{"formula": "hexagonal RbY2TlSe4", "sg": "P-6m2", "xc": "PET-MAD-S 1.6 (machine-learned potential)", "cell volume per atom [Å3/atom]": 30.0}
{"formula": "trigonal ScAlN2", "sg": "P3m1", "case": "-1.6% biaxial strain in the (0001) plane", "xc": "PET-OMAD-S (machine-learned potential)", "cell volume per atom [Å3/atom]": 12.1}
{"formula": "monoclinic Na2Ge2O5", "sg": "C2/m", "xc": "MACE-MPA-0 (machine-learned potential)", "cell volume per atom [Å3/atom]": 13.7}
{"formula": "cubic HgO2", "sg": "Pa-3", "xc": "PET-MAD-S 1.6 (machine-learned potential)", "cell volume per atom [Å3/atom]": 13.7, "expt.": "HgO2 (Pbca): volume 14.62 Å³/atom (diffraction)"}
{"formula": "tetragonal Cu5InF8", "sg": "I-4", "xc": "vdW-DF2", "remark": "doubtful: it relaxed to a cell whose proportions differ from the given one's by over 8%", "cell volume per atom [Å3/atom]": 13.5}
{"formula": "rhombohedral Zn2SiGeSe6", "sg": "R3", "case": "-0.75% uniaxial strain along [0001]", "xc": "HSE06+D3(BJ)", "cell volume per atom [Å3/atom]": 20.5}
{"formula": "orthorhombic CoTeI", "sg": "Pmmn", "xc": "LDA", "cell volume per atom [Å3/atom]": 25.1}
{"formula": "rhombohedral Zn5S2SeTe2", "sg": "R3m", "case": "+0.5% uniaxial strain along [1-100]", "xc": "HSE06", "cell volume per atom [Å3/atom]": 24.2}